| Crystal | Space group | System | Method | Remark | Result | experimental value |
|---|---|---|---|---|---|---|
| ordered Zr0.5Ti0.5O2 | P2/c | - | DFT (r2SCAN) | without LO-TO splitting | top zone-centre optical mode 814 cm^-1 | Zr0.5Ti0.5O2 (alloy, Pbcn): highest zone-centre phonon = 799 cm⁻¹ (Raman spectroscopy) |
| WO2 (tungsten(IV) oxide) | - | atomically thin sheet | DFT-PBEsol | - | EA 4.96 eV | - |
| ordered CdSe0.5Te0.5 | R3m | ε_biax = +3% in the (0001) plane, all other strains zero | DFT-PBEsol | - | ⟨dNN⟩ 2.729 angstrom; min. Te–1NN distance 2.827 angstrom; largest Te–ligand distance in the first coordination shell 2.848 angstrom | - |
| PbF2 (plumbous fluoride) | Fm-3m | applied [110]–[001] shear of +3% | MACE-MPA-0 (machine-learned potential) | - | energy relative to the unstrained structure 1.114 meV per atom; σ_shear 0.657 GPa | - |
| SnGeSi2O8 | Pmmm | +3% equibiaxial strain in (001) | PET-MAD-S 1.6 (machine-learned potential) | - | mean atomic volume 9.8 A^3/atom | - |
| ordered Si0.5Ge0.5O2 | P1 | - | SevenNet-l3i5+D3(BJ) (machine-learned potential) | - | energy per atom referenced to the P21 atomic arrangement -16.93 meV per atom | - |
| WMoGe2Si2 | Amm2 | - | DFT-PBE | - | mean atomic volume 14.5 A^3/atom | - |
| barium manganese nickel oxide (Ba2MnNiO6) | P4/mmm | -1% [110] uniaxial strain | revPBE | - | net magnetization 0.41 μB/atom | - |
| Na3AsSe4 | P-42_1c | - | HSE06@PBE | - | calculated VBM–CBM gap 1.27 eV | - |
| HfGe3O8 | Cmmm | ε_biax = -3.6% in the (001) plane, all other strains zero | DFT (r2SCAN) | - | energy relative to the unstrained structure 49.29 meV per atom; average in-plane stress (σxx + σyy)/2 (tensile > 0) -23.20 GPa | - |
| cubic caesium lead fluoride | - | +1% [111] uniaxial strain | HSE06@PBE | - | calculated VBM–CBM gap 3.30 eV | - |
| SnHgSeTe | Pmm2 | +4.5% [010] uniaxial strain | DFT-PBEsol | doubtful | energy relative to the unstrained structure 13.04 meV per atom | - |
| CrB-type calcium monosilicide | - | - | DFT (r2SCAN) | - | formation enthalpy -0.60 eV per atom | formation enthalpy = -99.21 kJ/mol (powder, 298 K, Knudsen effusion mass spectrometry and microbalance) |
| Fe-Co-Pd compound Fe3Co2Pd | P4/mmm | - | DFT-PBE | - | net magnetization 2.00 μB/atom | - |
| Ga4PAs2Sb | Pmm2 | - | GFN1-xTB (tight binding) | - | Debye temperature (elastic) 268.9 K | - |
| antiperovskite Sc3InB | Pm-3m | - | PET-OMat-S (machine-learned potential) | - | polycrystalline longitudinal sound velocity 5.756 km/s; shear sound speed (polycrystalline) 3.356 km/s; Debye temperature (elastic) 404.0 K | - |
| praseodymium titanium oxide (PrTiO3) | R-3c | -1% equibiaxial strain in (0001) | DFT-PBE | - | calculated VBM–CBM gap 0.00 eV | - |
| Fe-Co-Ni compound FeCo2Ni | P4mm | - | SevenNet-0 (machine-learned potential) | - | mean atomic volume 10.8 A^3/atom | - |
| titanium iridium ruthenium silicide (Ti2IrRuSi4) | Pm | - | r²SCAN+rVV10 | - | density of states within about 0.2 eV of the Fermi energy 0.553 states/eV per atom | - |
| gallium indium nitride (Ga2InN3) | P-3m1 | +1% [11-20] uniaxial strain | PET-OMat-S+D3(BJ) (machine-learned potential) | - | mean atomic volume 10.7 A^3/atom | - |
| scandium indium gallium oxide (ScInGa2O6) | R3 | +0.8% equibiaxial strain in (0001) | DFT-PBE | without LO-TO splitting | top zone-centre optical mode 609 cm^-1 | - |
| yttrium aluminum silicide (YAl2Si2) | P-3m1 | - | r²SCAN+rVV10 | - | density of states within about 0.2 eV of the Fermi energy 0.300 states/eV per atom | - |
| Pb3SnS2Se2 | Pmmm | -3% [100] uniaxial strain | DFT (r2SCAN) | - | mean atomic volume 27.3 A^3/atom | - |
| hafnium tantalum oxide (HfTa3O8) | C2/m | - | SevenNet-l3i5 (machine-learned potential) | without LO-TO splitting | top zone-centre optical mode 600 cm^-1 | - |